| formula | space group | system | theory | remark | result | measured |
|---|---|---|---|---|---|---|
| TiMoTe4 | P-6m2 | - | TPSS | - | average DOS within approximately ±0.4 eV of the Fermi level 0.403 states/eV per atom | - |
| orthorhombic NaBiS2 | Fdd2 | (010) face, 8.8 Å thick film | PBE+D3(BJ) | - | VBM depth below vacuum 5.0 eV | - |
| CdZnW2O8 | P2 | neutral O vacancy (site 2 of 4), 24-atom cell | DFT (PBE) | - | computed largest energy gap near the Fermi level 1.453 eV; computed E_LUMO − E_HOMO 1.453 eV | - |
| MnRh | Pm-3m | (110) surface, 8.5 Å film | PET-OMat-S (machine-learned potential) | - | surface energy per unit area 1.9 J/m^2 | - |
| hexagonal MoVS4 | P-6m2 | neutral vanadium interstitial, calculated in a cell of 24 atoms | PBE+D3(BJ) | - | average DOS within approximately ±0.4 eV of the Fermi level 0.383 states/eV per atom; electron spin polarization in an energy window around EF 36.88 %; total magnetic moment per cell 1.37 μB; largest atomic spin magnetic moment 1.218 μB | - |
| Cu4InGaAl2O8 | P2/m | - | DFT (PBE) | - | ΔEf -1.6 eV per atom | - |
| trigonal W2Mo2SSe7 | P3m1 | neutral V(Mo) center (next to 3 S and 3 Se), calculated in a cell of 36 atoms | PBE+D3(BJ) | doubtful: the moment doesn't fit the electron count, so bands are partly filled on this k-mesh | total magnetic moment per cell 0.754 μB; largest atomic spin magnetic moment 0.080 μB | - |
| B20 MnSi | - | (001) face, 11.2 Å thick film | DFT (LDA) | - | average DOS within approximately ±0.2 eV of the Fermi level 0.800 states/eV per atom; electron spin polarization in an energy window around EF -19.93 %; largest atomic spin magnetic moment 2.507 μB | - |
| HfZrC2 | P4/mmm | (110) surface, 9.4 Å film | DFT (r2SCAN) | - | WF 4.0 eV | - |
| InGaSe2 | Pm | - | PET-OMat-S+D3(BJ) (machine-learned potential) | - | Hill shear modulus 15.56 GPa; Hill-averaged Young's modulus 39.74 GPa | - |
| monoclinic InGa4AlN6 | Cm | neutral V(Ga) center (site 2 of 4), calculated in a cell of 36 atoms | revPBE+D3(BJ) | - | computed largest energy gap near the Fermi level 1.062 eV; computed E_LUMO − E_HOMO 0.110 eV | - |
| trigonal CaZn2AsSb | P3m1 | (11-20) face, 6.4 Å thick film | DFT (r2SCAN) | - | VBM depth below vacuum 4.3 eV | - |
| tetragonal YNi2B2C | I4/mmm | (100) face, 7.1 Å thick film | PET-MAD-S 1.6 (machine-learned potential) | - | surface energy per unit area 2.3 J/m^2 | - |
| monoclinic Al2Cu | P2/m | (001) face, 19.6 Å thick film | DFT (LDA) | - | WF 4.5 eV | - |
| Ge2SiN4 | P21/m | (010) surface, 7.6 Å film | DFT (PBE) | - | electron affinity 4.9 eV | - |
| rock-salt SrTe | - | (110) face, 4.8 Å thick film | WC | - | electron affinity 1.6 eV | SrTe (Fm-3m): electron affinity = 2.4 eV (temperature dependence of conductivity and thermionic emission) |
| β-ThCl4 | - | neutral V(Cl) center, 30-atom supercell, Cl-rich conditions | DFT (r2SCAN) | - | ΔEf 3.9 eV | - |
| monoclinic Sc3AlN4 | P21/m | (010) face, 7.7 Å thick film | SCAN | doubtful: it includes the strain energy of another functional's geometry | surface energy per unit area 2.9 J/m^2 | - |
| rhombohedral YSc2AlN4 | R3m | - | DFT (LDA) | doubtful: it includes the strain energy of another functional's geometry | ΔEf -2.0 eV per atom | - |
| orthorhombic MnNiF4 | Cmmm | neutral V(Mn) center, calculated in a cell of 24 atoms | hybrid DFT (HSE06) | - | computed largest energy gap near the Fermi level 1.927 eV; computed E_LUMO − E_HOMO 1.580 eV; total magnetic moment per cell 5 μB; largest atomic spin magnetic moment 4.191 μB | - |
| thortveitite-type In2Ge2O7 | - | (110) face, 5.2 Å thick film | DFT (LDA) | - | VBM depth below vacuum 7.7 eV | - |
| Cd3Hg2Te5 | R3m | Ga substituting for Cd (site 3 of 3), 16.7% Ga | PBE+D4 | - | computed E_LUMO − E_HOMO 0.000 eV | - |
| fcc Li | - | (001) face, 19.4 Å thick film | DFT (LDA) | doubtful: it includes the strain energy of another functional's geometry | surface energy per unit area 0.6 J/m^2 | - |
| trigonal TaMoN2 | P-3m1 | (10-10) face, 5.0 Å thick film | DFT (PBE) | - | WF 4.6 eV | - |